| formula | space group | case | measured | functional | remark | result |
|---|---|---|---|---|---|---|
| Co2 Mn1 Sn1 | Fm-3m, No. 225 | under biaxial strain of +1.5% in the (111) plane, other dimensions fixed | unstrained Co2 Mn1 Sn1 (L2_1, Fm-3m): ordered moment = 3.6 μB (for Mn) | DFT (PBEsol) | - | density of states N(E) averaged over approximately E_F ± 0.2 eV 0.354 states/eV per atom; Fermi velocity averaged over the Fermi surface 5.086 10⁵ m/s; spin polarization P close to the Fermi level 75.41 %; maximum spin magnetic moment on a single atom 3.186 μ_B; strain energy 8.074 meV per atom; average of the two in-plane principal stresses (tension taken as positive) 6.425 GPa |
| Ga3Al3N4P2 | P3m1 | -4.5% uniaxial strain along [11-20], other dimensions held | - | HSE06 hybrid DFT | - | density of states N(E) averaged over approximately E_F ± 0.4 eV 0.043 states/eV per atom |
| TaPt7 | C2/m | - | - | r2SCAN meta-GGA | - | density of states N(E) averaged over approximately E_F ± 0.2 eV 0.697 states/eV per atom |
| Cu3 Pt4 Sn1 | I4/mmm, No. 139 | - | - | SG4 | - | calculated energy band gap 0.0 eV |
| In1 Mg2 O6 Sb1 | R3, No. 146 | +2% uniaxial deformation along [0001] | - | LAK | - | 50th-percentile optical transition energy 10.05 eV; strain energy 3.075 meV per atom; longitudinal stress in uniaxial tension (+) or compression (−) 4.679 GPa |
| Al1 Cu1 Pt1 | Imma, No. 74 | at a pressure of 5 GPa | - | DFT (PBEsol) | - | density of states N(E) averaged over approximately E_F ± 0.2 eV 0.369 states/eV per atom |
| IrTi7 | Fm-3m | - | - | DFT (PBEsol) | - | volume per atom 16 A^3/atom |
| PtGe2O4 | P21/c | - | - | mTASK | - | 50th-percentile optical transition energy 7.181 eV |
| Bi2 O4 Sr1 | R-3m, No. 166 | - | - | M08-HX | - | calculated minimum direct band gap 5.606 eV |
| Al1 Ge1 Pt1 Y1 | Cmcm, No. 63 | biaxial ε_∥ = -1.5%, (001) plane | - | BEEF-vdW | - | density of states N(E) averaged over approximately E_F ± 0.2 eV 0.474 states/eV per atom; strain energy 4.454 meV per atom; average of the two in-plane principal stresses (tension taken as positive) -2.443 GPa |
| Mo1 Rh2 | I4/mmm, No. 139 | - | - | AM05 | - | volume per atom 14 A^3/atom |
| N12 P6 S1 Zn4 | I-43m, No. 217 | -1.5% uniaxial deformation along [111] | - | DFT (PBEsol) | - | calculated energy band gap 4.3 eV |
| SiF4 | C2/c | - | SiF4 (I-43m): volume = 15.83 Å³/atom (diffraction) | r²SCAN+D3(BJ) | doubtful: two programs disagree under rev-vdW-DF2 | volume per atom 13 A^3/atom |
| As1 B4 N1 P2 | Pmm2, No. 25 | - | - | r²SCAN0 | - | calculated energy band gap 1.9 eV |
| Cl1 Cr1 S1 | Pmmn, No. 59 | - | - | rev-vdW-DF2 | - | calculated energy band gap 0.3 eV |
| C8H8I4 | P21/c | - | - | r2SCAN meta-GGA | - | CBM effective mass 1.72 m_e |
| Ni2 Sb1 Zr1 | P63/mmc, No. 194 | - | - | HSE06 hybrid DFT | - | density of states N(E) averaged over approximately E_F ± 0.2 eV 0.475 states/eV per atom |
| CoPt2Ni3Si6 | P4mm | +1% uniaxial strain along [110], other dimensions held | - | LAK | - | density of states N(E) averaged over approximately E_F ± 0.4 eV 0.232 states/eV per atom |
| Al2 Ta1 | Pnma, No. 62 | - | - | DFT (PBEsol) | - | density of states N(E) averaged over approximately E_F ± 0.4 eV 0.403 states/eV per atom; ΔE relative to P6422 -216.1 meV per atom |
| Cs2NaLi2Br5 | P1 | - | - | GW (G0W0@r²SCAN) | - | calculated minimum direct band gap 6.783 eV |
| N2 O1 | Pnma, No. 62 | shear strain of +3.38% between the [001] and [100] directions | - | HSE06+D3 | - | mean NN distance 1.146 Å; minimum first-shell distance around N 1.124 Å; longest N–X distance (X = first-shell neighbor) 1.188 Å |
| Ba1 Ge3 O4 | P-62c, No. 190 | fixed BaSn3O4 cell | - | HSE06 hybrid DFT | - | calculated energy band gap 3.3 eV |
| Mo5Ge3 | I4/mcm | -0.75% uniaxial strain along [001] | - | DFT (PBEsol) | - | density of states N(E) averaged over approximately E_F ± 0.4 eV 0.663 states/eV per atom; strain energy 0.794 meV per atom; longitudinal stress in uniaxial tension (+) or compression (−) -2.360 GPa |
| Fe2 Ga1 Ni12 Sn1 | I4/mmm, No. 139 | - | - | DFT (PBEsol) | - | density 9.326 g/cm³; mean NN distance 2.465 Å; a 5.035 Å; cell length c 14.11 Å; Sn-site bond length averaged over the 12 nearest neighbours 2.564 Å |
| Co2BiAsS2 | P21 | - | - | HSE06 hybrid DFT | - | calculated energy band gap 1.2 eV |
| Lu5SbBi4 | I4/m | - | - | HSE06 hybrid DFT | - | calculated energy band gap 0.0 eV |
| Au1 V1 | P4/mmm, No. 123 | uniaxially strained by +3% along [001], zero transverse strain | - | r2SCAN meta-GGA | doubtful | density of states N(E) averaged over approximately E_F ± 0.2 eV 1.204 states/eV per atom |
| C5H9Br4Hg2NO2 | P1, No. 1 | - | - | r²SCAN+rVV10 | - | calculated minimum direct band gap 3.254 eV |
| Fe3 Ga1 In2 | P4/mmm, No. 123 | - | - | r2SCAN meta-GGA | doubtful: it relaxed to a cell whose proportions differ from the given one's by over 8%; without LO-TO splitting | top zone-centre optical mode 216 1/cm |
| Ti3W2Rh | I4/mmm | I4/mmm order with 56% unlike pairs | - | DFT (PBEsol) | doubtful | energy per atom referenced to the P4/mmm atomic arrangement 0.687 meV per atom |
| Be3 Cd3 Se1 Te5 | P3m1, No. 156 | fixed Be3Zn3SeTe5 cell | - | SCAN+rVV10 | - | calculated energy band gap 1.2 eV |
| Cr3Ir | Pm-3n | - | - | DFT (PBEsol) | - | density of states N(E) averaged over approximately E_F ± 0.2 eV 1.464 states/eV per atom |